Calculated properties

Ga3Ti3C5 (P63/mmc, No. 194) / r2SCAN / ΔH_f -0.2 eV/atom
orthorhombic magnesium silicon nitride, start: r²SCAN / G₀W₀@r2SCAN / smallest vertical quasi-particle gap at the G₀W₀ level with an r²SCAN reference 6.73 eV / smallest vertical gap minus band gap by single-shot GW on r2SCAN orbitals 0.45 eV; vs measured: MgSiN2 (Pna21): smallest direct gap 6.35 eV (film, optical transmittance)
RuNiS4 (P21/c, No. 14), interstitial nickel / r2SCAN (remark: with the framework broken) / binding energy for single-Ni insertion -2.02 eV
AgErS2 (I41md, No. 109) / r2SCAN+rVV10 / ρ_calc 6.67 g/cc / decomposition energy (negative if stable) 15 meV per atom
Al3CdSb3Te (R3m, No. 160), neutral cadmium vacancy, Cd-rich limit / r2SCAN+rVV10 / E_form 1.9 eV
Pt15MoSe16 (Fmm2) / r2SCAN / cell volume per atom 22 Å^3/atom
Pt5Mn3 (Cmmm, No. 65), (111) surface / r2SCAN / specific surface energy 2.0 J/m2
Mn6LuGe6 (P6/mmm, No. 191) / r2SCAN / cell volume per atom 14 Å^3/atom; vs measured: volume 14.62 Å³/atom (diffraction)
ordered ZnSnSb1.5P0.5 (C2, No. 5), interstitial sodium / r2SCAN+rVV10 (remark: may include the filling of a band) / binding energy for single-Na insertion -0.31 eV / insertion voltage for a single Na atom -0.31 V
SrCaMgB2O6 (Cm, No. 8), (11-2) surface / r2SCAN / specific surface energy 0.7 J/m2
germanium nitride (P31c, No. 159), (0001) surface / band alignment (HSE06, as a correction to r2SCAN+rVV10) (remark: about 0.3 eV less on a face of like energy) / HSE06 valence band offset E_v(Si) − E_v(material) for the most stable surface 2.03 eV
Nb15IrS32 (P1, No. 1) / r2SCAN / ρ_calc 4.35 g/cc / decomposition energy (negative if stable) 42 meV per atom / cohesion energy 5.26 eV/atom / density of states at the Fermi level 0.16 per eV per atom
Ba3H2As4O14 (C2/c) / r2SCAN / magnetization M 0.0 Bohr magnetons per atom
CaAs2P (P-1) / r2SCAN / decomposition energy (negative if stable) 25 meV per atom / cohesion energy 3.48 eV/atom / density of states at the Fermi level 0.01 per eV per atom
Ag4In3Al(SeO4)8 (C2/m), (20-1) surface / r2SCAN / specific surface energy 0.3 J/m2
Ce2ThO6 (Immm) / HSE06 / computed E_g (direct) 3.55 eV
CoSO4·H2O (C2/c) / r2SCAN+U / shear modulus 29 GPa / tensile modulus 75 GPa
Ga5Co4Fe (R-3m, No. 166) / r2SCAN / magnetization M 0.0 Bohr magnetons per atom
CaRbSb (P4/nmm, No. 129), (001) surface / r2SCAN / IP 2.6 eV
Pd2SrSi2 (I4/mmm, No. 139), (001) surface / r2SCAN / specific surface energy 1.1 J/m2
Hg3Mg8SrS12 (P1, No. 1), (001) surface / r2SCAN / specific surface energy 0.5 J/m2
tantalum oxynitride (P21/c, No. 14), without spin polarization / r2SCAN / cell volume per atom 13 Å^3/atom; vs measured: TaON (C2/m): volume 13.51 Å³/atom (diffraction)
Ba2Sb3 (P21/c, No. 14), (101) surface / r2SCAN+rVV10 / specific surface energy 0.6 J/m2
half-Heusler SnAuMn / r2SCAN / maximum atomic magnetic moment μ_max 4.25 μB / saturation magnetic polarisation J_s 0.77 T / magnitude of the spin polarization at the Fermi level 24 % / magnetic energy difference ΔE = E_other − E_FM (lowest-energy other order) 112 meV per magnetic atom; vs measured: ordered moment 3.8 μB (for Mn), saturation moment per atom 1.267 μB (saturation magnetisation)
Pt24MgCa7O48 (Cmmm, No. 65) / HSE06 / computed electronic band gap 1.1 eV
silicon monoselenide (Cmc21, No. 36) / optB86b-vdW / ρ_calc 3.66 g/cc / decomposition energy (negative if stable) 37 meV per atom
Cu2Hf (P6/mmm, No. 191), (11-20) surface / r2SCAN (remark: on (11−20), O next to Hf, H to Cu and Hf) / H2O dissociation barrier relative to the adsorbed molecule at the r2SCAN level 0.33 eV / H2O dissociation TS energy (r2SCAN) -0.66 eV / r2SCAN dissociative adsorption energy of H2O (adjacent fragments) -3.13 eV
Cu5Pd5Y2 (Pmmm, No. 47) / r2SCAN / K_0 139 GPa
Cs2Mn2C12O12·2H2O (P21/c, No. 14) / r2SCAN / computed electronic band gap 2.1 eV
YNiAl3 (Pnma) / r2SCAN / cell volume per atom 17 Å^3/atom
Fe8NbHf3 (P3m1, No. 156), dilute Cu solute / r2SCAN / enthalpy of dissolution per Cu atom 0.49 eV / E_sol(Cu) at the solubility limit 0.50 eV / change in supercell volume due to one Cu atom -0.7 Å³ / solution enthalpy difference (at saturation minus from the element) 0.01 eV
CaCo2B2 (I4/mmm) / r2SCAN / ρ_calc 4.82 g/cc / decomposition energy (negative if stable) -15 meV per atom / cohesion energy 5.13 eV/atom / density of states at the Fermi level 0.16 per eV per atom